Q: What does HSE06 give for TiSc3N2 (No. 194) (at 6 GPa)?
A: The average DOS within approximately ±0.4 eV of the Fermi level is 0.317 states/eV per atom.

Task: estimate the TM result for Pt4Mg2SrSi4 (No. 121) (at 5 GPa).
Answer: average DOS within approximately ±0.4 eV of the Fermi level 0.281 states/eV per atom

Task: estimate the GGA-PBEsol result for V3GaC (Cmcm) (at 3 GPa).
Answer: average volume per atom 11.7 Å³/atom

Q: What does GGA-PBEsol give for Cu2PtY3Mg3 (No. 189) (at 2 GPa)?
A: The average volume per atom is 20.3 Å³/atom.

Q: What does r²SCAN give for KLaHf2O6 (Amm2)?
A: The effective mass of electrons is 0.66 m0.

Q: What does TPSSh give for Zn2Cd3MgS6 (No. 8)?
A: The calculated band gap Eg is 2.47 eV.

Q: What does GGA-PBEsol give for ZrTi3Ge2 (Fmm2)?
A: The average DOS within approximately ±0.2 eV of the Fermi level is 0.601 states/eV per atom.

Task: estimate the r²SCAN result for GaMn6Ge (No. 123) (-2% biaxial strain in the (100) plane).
Answer: average volume per atom 13.0 Å³/atom

Task: estimate the PET-MAD-S 1.6 (machine-learned potential) result for GaCdAg6 (No. 123) (on the lattice of Ag6ZnGa).
Answer: bulk modulus B 95 GPa

Q: What does BEEF-vdW give for ordered Ba0.5Sr0.5Cr2O4 (No. 162)?
A: The average DOS within approximately ±0.4 eV of the Fermi level is 0.429 states/eV per atom, the DOS spin polarization near EF is 96.41 % and the highest spin magnetic moment among all atomic sites is 2.756 Bohr magnetons.

Task: estimate the GGA-PBEsol result for RhZnF6 (No. 147).
Answer: E_f -1.68 eV/atom

Task: estimate the GGA-PBEsol result for NiCo2Rh (No. 25).
Answer: bulk modulus B 239 GPa

Task: estimate the GGA-PBEsol result for Ir3La4Si (No. 25) (at 3 GPa).
Answer: average volume per atom 23.0 Å³/atom

Q: What does RPA@r2SCAN give for NiGe2 (I4/mmm)?
A: The E_f is 0.26 eV/atom.

Task: estimate the HSE06+D3(BJ) result for IFCl2 (No. 2).
Answer: average volume per atom 26.5 Å³/atom

Q: What does PET-OMat-S (machine-learned potential) give for CGe14Si (P3m1)?
A: The average volume per atom is 22.2 Å³/atom.

Task: estimate the SOGGA result for InSbS2 (C2/m) (remark: without LO-TO splitting).
Answer: highest phonon wavenumber at q = 0 (without LO–TO splitting) 324 cm⁻¹

Task: estimate the r²SCAN result for In4BAs3Sb2 (No. 8).
Answer: E_f -0.14 eV/atom

Q: What does GGA-PBEsol give for a two-dimensional structure of HfS2?
A: The effective mass of electrons is 0.40 m0.

Q: What does WC give for a two-dimensional structure of VOCl (+2.4% biaxial strain in its plane)?
A: The average DOS within approximately ±0.2 eV of the Fermi level is 0.861 states/eV per atom, the DOS spin polarization near EF is 100 % and the highest spin magnetic moment among all atomic sites is 1.532 Bohr magnetons.

Q: What does r²SCAN give for Hf3Pd2In3 (P-62m)?
A: The E_f is -0.51 eV/atom.

Task: estimate the LDA result for AlMoV2 (No. 131).
Answer: average volume per atom 13.6 Å³/atom

Q: What does MACE-MPA-0+D3(BJ) (machine-learned potential) give for CH8N4O4S (No. 2)?
A: The E_f is -0.83 eV/atom.

Task: estimate the r²SCAN result for ordered In2.5Ga0.5AlNP3 (No. 8) (-1% uniaxial strain along [001]).
Answer: lattice parameter a 25.66 angstrom, length of lattice vector b 3.912 angstrom, length of lattice vector c 6.696 angstrom, density 4.520 g/cc, nearest-neighbor distance averaged over all atoms 2.290 angstrom and minimum distance from In to its nearest neighbors 2.168 angstrom

Task: estimate the GGA-PBEsol result for Li2SiSeO6 (No. 146).
Answer: elastic tensor component C13 13.86 GPa, elastic tensor component C33 124.5 GPa, elastic tensor component C44 19.52 GPa and νH 0.273

Task: estimate the GGA-PBEsol result for anticotunnite Mg2Si.
Answer: average volume per atom 19.4 Å³/atom
In experiments on Mg2Si (Fm-3m), the volume is 21.34 Å³/atom (diffraction).

Q: What does r²SCAN give for PtMo (No. 51) (+1% uniaxial strain along [100])?
A: The maximum first-shell bond length around platinum is 2.822 angstrom and the strain averaged over the two transverse directions is -0.225 %.

Task: estimate the MGGAC result for Au4FeV (No. 65).
Answer: average DOS within approximately ±0.4 eV of the Fermi level 0.620 states/eV per atom, DOS spin polarization near EF 15.74 % and highest spin magnetic moment among all atomic sites 3.135 Bohr magnetons

Q: What does GGA-PBEsol give for ordered Zr0.5Ti0.5O2 (No. 113)?
A: The hole effective mass mh* harmonically averaged over directions is 2.387 m0.

Q: What does LDA give for cinnabar (HgS) (P3221) (+1.5% biaxial strain in the (11-20) plane, other dimensions held)?
A: The calculated direct gap Eg,dir is 1.630 eV.
In experiments on unstrained HgS (hexagonal, P3121), the band gap is 2.0 eV (300 K).

Q: What does LDA give for Co5Al4Ge (P4/mmm) (remark: doubtful)?
A: The average volume per atom is 11.0 Å³/atom.

Q: What does LDA give for CsAsO2 (No. 152) (remark: without LO-TO splitting)?
A: The highest phonon wavenumber at q = 0 (without LO–TO splitting) is 745 cm⁻¹.